The (110) surface of ScNi2Zn (P4/mmm, no. 123) (4.4 Å film) was studied in r²SCAN, where its work function Φ equals 4.01 eV.

The (110) surface of Ca2PtAu (P4/mmm) (9.9 Å film) was studied in r²SCAN, where its work function Φ equals 2.84 eV.

Within GGA-PBEsol, the (110) surface of Hf4RhIn (P4/mmm, no. 123) (6.8 Å film) is found to have a work function Φ of 4.13 eV.

The (100) surface of CuGe2As3 (Imm2, no. 44) (5.9 Å film) was studied in DFT-LDA, where its work function Φ equals 4.96 eV.

The (100) surface of FeCoPt4Ni2 (I4/mmm, no. 139) (7.6 Å film) was studied in HSE12s (remark: doubtful), where its work function Φ equals 4.68 eV.

The (001) surface of MgIn8 (I4/mmm) (4.9 Å film) was studied in GGA-PBEsol, where its work function Φ equals 4.23 eV.

The (101) surface of AuAgIn4 (P4/mmm, no. 123) (7.6 Å film) was studied in GGA-PBEsol, where its work function Φ equals 3.99 eV.

The (0001) surface of Ba3IrC3N3 (P63/m) (8.6 Å film) was studied in DFT-LDA, where its work function Φ equals 1.45 eV.

The (001) surface of ordered In0.6Ga0.4Te (I4/mmm, no. 139) (15.0 Å film) was studied in r²SCAN, where its work function Φ equals 4.61 eV.

A sheet of NbMo4SSe9 (Cm) (2 layers) was studied in r2SCAN+D3(BJ) (remark: doubtful), where its work function Φ equals 5.64 eV.

A (101)-cut slab of Hf3Ru2Pd (about 12 Å thick ({310} on the underlying cubic axes), with Fe for the outermost Ru) was studied in r²SCAN (remark: doubtful), where its work function Φ equals 3.89 eV.

Within GGA-PBEsol, the (10-10) surface of Nb2FeGa3 (P63/mmc) (13.1 Å film) is found to have a work function Φ of 4.08 eV.

The (100) surface of CaIrSn3 (I4mm, no. 107) (4.7 Å film) was studied in DFT-LDA, where its work function Φ equals 3.97 eV.

Within r²SCAN, the (001) surface of tetragonal YC2 (I4/mmm) (15.4 Å film) is found to have a work function Φ of 4.24 eV.

Within rev-vdW-DF2, a free-standing 2D crystal of PtTe2 (P6_3mc, no. 186) (2 layers) is found to have a work function Φ of 4.24 eV. When PtTe2 (1T, P-3m1) is measured, the work function is 4.65 eV (single crystal, (001) face, ultraviolet photoelectron spectroscopy).

Within DFT-LDA, the (11-20) surface of CaIr2O6 (P-31m, no. 162) (10.5 Å film) (remark: doubtful) is found to have a work function Φ of 6.01 eV.

The (100) surface of YFe4Si2 (P4_2/mnm, no. 136) (10.5 Å film) was studied in HISS (remark: doubtful), where its work function Φ equals 4.43 eV.

Within r2SCAN+SOC, the (010) surface of PtAu4Ag (Cmc2_1, no. 36) (14.8 Å film) is found to have a work function Φ of 5.06 eV.

The (101) surface of Au5Zn4Ge (P4/mmm, no. 123) (6.3 Å film) was studied in GGA-PBEsol, where its work function Φ equals 4.61 eV.

Within HSE12s, a (100)-cut slab of WPd3 (about 9 Å thick ({0001} on the underlying hexagonal axes), with Pt for the outermost Pd) is found to have a work function Φ of 5.39 eV.

The (100) surface of MgLaSn (P4/nmm) (13.8 Å film) was studied in GGA-PBEsol, where its work function Φ equals 3.45 eV.

The (11-20) surface of Ti4C2AsP (P-6m2, no. 187) (6.3 Å film) was studied in HSE, where its work function Φ equals 3.96 eV.

Within r2SCAN+rVV10, the (001) surface of Sc2NO (C2/c, no. 15) (11.1 Å film) is found to have a work function Φ of 2.03 eV.

Within HSE, the (101) surface of Nb5VW4 (P4/mmm) (6.3 Å film) is found to have a work function Φ of 3.74 eV.